Computed values

According to TPSSh, rhombohedral Li<sub>4</sub>BaAs<sub>2</sub> (space group R-3m) has a computed E<sub>g</sub>^dir of 1.691 eV.

Experimentally, unstrained AgGaS2 (chalcopyrite, I-42d) has a band gap of 2.7 eV (298 K). At the GW (G0W0@HSE06) level, chalcopyrite AgGaS<sub>2</sub> (-0.8% biaxial strain in the (100) plane) shows a computed E<sub>g</sub>^dir of 2.591 eV.

At the HSE06 level, cubic CaSiO3 perovskite (space group Pm-3m) (-2.25% biaxial strain in the (001) plane) shows a computed E<sub>g</sub>^dir of 7.280 eV, a strain energy of 13.12 meV/atom and a mean biaxial stress (tension positive) of -10.39 GPa.

At the optB88-vdW level, YSc2GaN4 (space group Cm) shows a computed E<sub>g</sub>^dir of 1.406 eV.

According to LDA+U, C4Cl3CoO4Pb (space group R3) has a computed E<sub>g</sub>^dir of 1.808 eV.

At the LDA level, Cd2SeTe (space group P-4m2) shows a computed E<sub>g</sub>^dir of 0.345 eV.

At the HSE06 level, orthorhombic PbGeO<sub>3</sub> (space group Pmmn) shows a computed E<sub>g</sub>^dir of 3.817 eV, an orientationally averaged effective hole mass (harmonic average) of 1.081 m0 and a median optical excitation energy of 8.032 eV.

According to rev-vdW-DF2, montroydite (HgO) (space group Pnma) (+1.5% uniaxial strain along [100], other dimensions held) has a computed E<sub>g</sub>^dir of 1.362 eV.

Experimentally, ZrO2 (tetragonal, P42/nmc) has a smallest direct gap of 5.87 eV (film, nanostructure, 5 nm layers in Al2O3 nanolaminate, Al2O3 absorption subtracted, optical transmission and reflection). According to LDA, tetragonal ZrO<sub>2</sub> (space group P4<sub>2</sub>/nmc) (+2.25% shear strain between [100] and [001]) has a computed E<sub>g</sub>^dir of 4.093 eV.

According to HSE06, hexagonal BaP (space group P-6m2) has a computed E<sub>g</sub>^dir of 1.254 eV.

According to r2SCAN+D4, monoclinic C<sub>22</sub>H<sub>14</sub>N<sub>2</sub>O<sub>2</sub>S (space group C2/c) (+1.6% biaxial strain in the (100) plane) has a computed E<sub>g</sub>^dir of 1.830 eV.

According to HSE06, monoclinic La<sub>4</sub>PdO<sub>7</sub> (space group C2/m) (-3% uniaxial strain along [100]) has a computed E<sub>g</sub>^dir of 2.380 eV.

According to HSE06@PBE, AlBN2 (space group P-4m2) (+3% biaxial strain in the (110) plane) has a computed E<sub>g</sub>^dir of 4.494 eV.

At the LDA level, trigonal ScGaAlN<sub>3</sub> (space group P3m1) (+1.8% shear strain between [0001] and [11-20]) shows a computed E<sub>g</sub>^dir of 1.861 eV.

According to sX-LDA, orthorhombic CN<sub>2</sub>OSe<sub>2</sub> (space group P2<sub>1</sub>2<sub>1</sub>2<sub>1</sub>) has a computed E<sub>g</sub>^dir of 1.938 eV.

According to GLLB-SC, monoclinic CaV<sub>2</sub>O<sub>6</sub> (space group C2/m) has a computed E<sub>g</sub>^dir of 4.166 eV.

At the HSE06 level, monoclinic Cs<sub>2</sub>CaMg<sub>2</sub>Te<sub>4</sub> (space group C2/m) shows a computed E<sub>g</sub>^dir of 2.995 eV.

In experiments on unstrained MgWO4 (wolframite, monoclinic, P2/c), the band gap is 4.06 eV. At the M06-SX level, wolframite-type MgWO<sub>4</sub> (space group P2/c) (+1% biaxial strain in the (001) plane) shows a computed E<sub>g</sub>^dir of 5.650 eV.

At the HSE06 level, HfSnO4 (space group Cmmm) shows a computed E<sub>g</sub>^dir of 4.171 eV, an isotropic shear modulus μ (Hill approximation) of 107.0 GPa, a VRH Young's modulus of 276.3 GPa, an isotropic Poisson ratio (VRH) of 0.292, an isotropic aggregate V<sub>P</sub> of 6.672 km/s and a speed of sound (shear waves, polycrystal) of 3.618 km/s.

At the HSE06 level, orthorhombic ordered YSc<sub>0.5</sub>In<sub>0.5</sub>N<sub>2</sub> (space group Pmm2) shows a computed E<sub>g</sub>^dir of 1.839 eV.

At the HSE06 level, monoclinic BaAl<sub>2</sub>ZrO<sub>6</sub> (space group P2<sub>1</sub>/c) (at 2.5 GPa) shows a computed E<sub>g</sub>^dir of 5.721 eV.

According to M06-HF, monoclinic ordered Cd<sub>0.75</sub>Hg<sub>0.25</sub>S<sub>0.25</sub>Se<sub>0.75</sub> (space group Pm) has a computed E<sub>g</sub>^dir of 6.019 eV and a median optical excitation energy of 11.13 eV.

At the HSE06 level, BeHgZn2Se4 (space group R3m, no. 160) (uniaxially strained by +3% along [0001]) shows a computed E<sub>g</sub>^dir of 1.102 eV.

Experiment gives unstrained ZnSe (zincblende, F-43m) a band gap of 2.67 eV. At the HSE06 level, cubic ZnSe (+2.4% shear strain between [110] and [001]) shows a computed E<sub>g</sub>^dir of 2.270 eV, a strain energy of 1.655 meV/atom and a τ<sub>shear</sub> of 0.951 GPa.

At the vdW-DF2 level, monoclinic C<sub>8</sub>H<sub>7</sub>SbTe<sub>2</sub> (space group P2<sub>1</sub>) (-1.5% biaxial strain in the (001) plane, other dimensions held) shows a computed E<sub>g</sub>^dir of 0.753 eV.

According to LDA, tetragonal Rb<sub>2</sub>MgBr<sub>2</sub>Cl<sub>2</sub> (space group I4/mmm) (on the lattice of Cs2MgBr2Cl2) has a computed E<sub>g</sub>^dir of 4.236 eV.

According to HSE06, orthorhombic TaVO<sub>5</sub> (space group Pmc2<sub>1</sub>) has a computed E<sub>g</sub>^dir of 3.150 eV.

At the LAK level, tetragonal ordered K<sub>0.5</sub>Li<sub>0.5</sub>Sn<sub>2</sub>Cl<sub>5</sub> (space group I422) shows a computed E<sub>g</sub>^dir of 3.531 eV.

According to HSE06+D3, monoclinic CH<sub>5</sub>NSe<sub>2</sub> (space group Pc) (at 4 GPa) has a computed E<sub>g</sub>^dir of 1.657 eV.

At the LC-ωPBE level, CdMgSeTe (space group Pmn21) shows a computed E<sub>g</sub>^dir of 6.656 eV.

According to HSE06, tetragonal Zn<sub>2</sub>SnO<sub>4</sub> (space group I-42d) (at 2.5 GPa) has a computed E<sub>g</sub>^dir of 2.773 eV.

In the lab, In2Ge2O7 (C2/m) at ambient pressure shows a band gap of 4.43 eV. According to HSE06, monoclinic In<sub>2</sub>Ge<sub>2</sub>O<sub>7</sub> (space group C2/m) (at 9 GPa) has a computed E<sub>g</sub>^dir of 4.355 eV and an orientationally averaged effective hole mass (harmonic average) of 1.732 m0.